First-principles data

ScCoIr2B2 [Cccm, #66], (010)-plane biaxial strain: -1%
functional: DFT-PBEsol
cell volume per atom: 12 A^3/atom

Mg2Hf2GeO8 [C2, #5]
functional: mBEEF
remark: doubtful
directionally averaged hole effective mass (harmonic mean): 2.209 mₑ

LaAgGa6 [P4/mmm, #123]
functional: DFT (r2SCAN)
room-temperature resistivity: 22 μΩ cm

AgGaSO5 [C2/c], on the lattice of AgInSO5
functional: r²SCAN+D3(BJ)-ATM
relative permittivity εr (electronic contribution, averaged over directions): 3.338
polarization-averaged long-wavelength refractive index: 1.827

Al3GaTe2SeS [Cm, #8]
functional: rVV10
effective mass of electrons: 0.24 mₑ

Ba3Sc2O7 [I4/mmm, #139]
functional: MACE-MPA-0 (machine-learned potential)
E_form: -2.9 eV atom⁻¹

KAuO2 [Cmcm, #63]
functional: DFT-PBEsol
cell volume per atom: 19 A^3/atom
expt.: KAuO2 (Pmmm): volume 15.75 Å³/atom (diffraction)

In3AuAs4 [I-42m, #121]
functional: PET-OMAD-S (machine-learned potential)
G_Hill: 6.54 GPa
Hill-averaged Young's modulus: 18.91 GPa
single-crystal elastic constant C11: 60.55 GPa
single-crystal elastic constant C12: 54.27 GPa
single-crystal elastic constant C13: 55.06 GPa
single-crystal elastic constant C33: 66.27 GPa

Na2Cu2HfTe4 [C2/m, #12]
functional: DFT-PBEsol
E_form: -0.6 eV atom⁻¹

Zn2Cd3Se2Te3 [Imm2], at 2 GPa
functional: DFT-PBEsol
remark: doubtful
relative permittivity εr (electronic contribution, averaged over directions): 8.678
polarization-averaged long-wavelength refractive index: 2.946

Ta2GaC MAX phase, (0001)-plane biaxial strain: -2.4%
functional: DFT (r2SCAN)
perpendicular strain ε⊥ along the (0001) normal: 2.319 %

Cd3MgSe2Te2 [P3m1, #156]
functional: DFT (r2SCAN)
lowest zone-centre optic mode frequency (negative when imaginary): 26.10 1/cm
κl,avg (300 K): 4.832 W/m-K
basal-plane (⊥ c) lattice thermal conductivity at T = 300 K: 5.134 W/m-K
c-axis component of the lattice thermal conductivity tensor at 300 K: 4.227 W/m-K
mean κ_lat of the monoisotopic crystal at T = 300 K: 4.919 W/m-K

TlGaCl5F [P1, #1]
functional: DFT (r2SCAN)
relative permittivity εr (electronic contribution, averaged over directions): 4.421
polarization-averaged long-wavelength refractive index: 2.103

KN3 [R-3m]
functional: MVS
remark: doubtful
effective mass of electrons: 1.13 mₑ

D1a WNi4
functional: PBEsol+DMFT
maximum PM-phase persistent d-shell moment: 0.085 μB
largest unscreened (instantaneous) d-shell local moment: 1.043 μB
quasiparticle mass enhancement: 1.372

InAlBP3 [Pmn21, #31]
functional: HSE03
calculated electronic band gap: 1.0 eV

Cd3Mg3S4Se2 [P3m1]
functional: MACE-MPA-0 (machine-learned potential)
lowest zone-centre optic mode frequency (negative when imaginary): 25.71 1/cm

FeIr2Rh [I-4m2]
functional: PET-OMat-S (machine-learned potential)
bulk elastic modulus: 210 GPa

Ba2TiOS3 [Immm]
functional: PBEsol+U
directionally averaged hole effective mass (harmonic mean): 0.587 mₑ
G_Hill: 35.18 GPa
Hill-averaged Young's modulus: 91.08 GPa
polycrystalline Poisson's ratio ν (Hill average): 0.295
aggregate compressional wave velocity VP: 5.074 km/s

O1-NiO2, +4.5% [11-20]/[0001] shear strain
functional: rVV10
remark: doubtful: it relaxed to a cell whose proportions differ from the given one's by over 8%
calculated electronic band gap: 0.7 eV

NaIrS2 [P-3m1, #164]
functional: DFT-PBEsol
remark: doubtful
static k value: 12

TiNbMoZn [P4mm, #99]
functional: rVV10
cell volume per atom: 16 A^3/atom

L12 PdAu3 [Pm-3m, #221]
functional: DFT (r2SCAN)
crystal density: 17.20 g cm⁻³
⟨dNN⟩: 2.877 Å
unit cell dimension a: 4.068 Å
minimum nearest-neighbour distance for Au: 2.877 Å

cotunnite-type ZrO2 [Pnma]
functional: SOGGA11-X
calculated electronic band gap: 6.6 eV
expt.: ZrO2 (phase not stated): band gap 6.0 eV (298 K)